Calculated properties

Within HSE06 hybrid DFT, CsSn2Br5 (No. 140) is found to have a calculated band gap of 3.17 eV. Measurements on it find an optical gap of 3.3 eV (powder, diffuse reflectance).

Within r²SCAN+rVV10, K2HfSe3 (No. 148) is found to have a volume of 28.0 Å³/atom.

Within r²SCAN, for the best-conducting or the mean polarisation, NaCaAl4 (No. 216) is found to have an energy of the lowest plasmon for the best-conducting or the mean polarisation of 13.03 eV.

Within r²SCAN+rVV10, Ge4Te3I2 (No. 8) is found to have a volume of 29.9 Å³/atom.

Within r2SCAN meta-GGA, SrNpN3 (I4/mcm) (no spin) is found to have an energy of formation of -1.15 eV/atom.

Within r2SCAN meta-GGA, RbSb3Se5 (No. 62) is found to have an electronic permittivity of 11.83.

Within a learned potential, at 300 K with vibrations, on a structure that the potential relaxed and DFT didn't, NiAlSi2P4 (I-42m) is found to have a volume at 300 K with vibrations by a learned potential of 17.94 Å³ per atom.

Within r²SCAN+rVV10, CaCuSi (No. 194) is found to have a least plasma energy over polarisations of 2.34 eV, a share of sunlight that a flat surface absorbs of 39 %, a plasmonic quality −ε1/ε2 at 633 nm of 0.70, a reflectance at 633 nm of 61 %, a transmittance of daylight through a film 10 nm thick of 39 % and a contrast of the reflectance between polarisations at 633 nm of 44 points.

ordered HfNI0.5Br0.5 (No. 25) was studied in a calculation of effective masses (r²SCAN on HSE06+D3's structure, without spin-orbit coupling) (remark: or more), where its electron mass in the heaviest direction equals 50 mₑ.

LaAuBi2 (P4/nmm) was studied in r2SCAN meta-GGA, where its volume equals 28.2 Å³/atom.

ordered W0.5Mo0.5Te (No. 174) was studied in r²SCAN+rVV10, where its spin polarisation of the current, negative for the minority spin equals 0.0 %, its root-mean-square Fermi velocity equals 1.33 10⁵ m/s, its lowest plasma frequency of any direction equals 0.86 eV, its resistivity times mean free path equals 74.9 10⁻¹⁶ Ω m², its resistivity times mean free path, along the best axis equals 55.8 10⁻¹⁶ Ω m² and its resistivity times mean free path, along the worst axis equals 90.5 10⁻¹⁶ Ω m².

β-stannous selenide (No. 63) was studied in HSE06 with spin-orbit coupling, where its calculated band gap equals 0.53 eV. Experimentally, SnSe (orthorhombic Pnma layered) has a band gap of 0.83 eV (295 K, near-infrared absorption spectroscopy).

K2CdI2F2 (I4/mmm) was studied in DFT-LDA, where its change of the mean refractive index with pressure equals 27.85 10⁻³ per GPa, its largest stress-optic coefficient equals 18.02 per TPa and its largest acousto-optic figure of merit for longitudinal sound equals 29.42 10⁻¹⁵ s³/kg.

hexagonal BaVSe3 was studied in r2SCAN meta-GGA, where its energy of formation equals -1.46 eV/atom.

MgZn2Cl6 (I212121) was studied in rev-vdW-DF2, where its net moment equals 0.00 μB/atom.

Within an optimally tuned hybrid (PBE-based), Mg3ZnO4 (I4/mmm) is found to have a tuned share of exact exchange at short range of 32.3 % and a spread of the Wannier function that it's tuned on of 0.89 Å².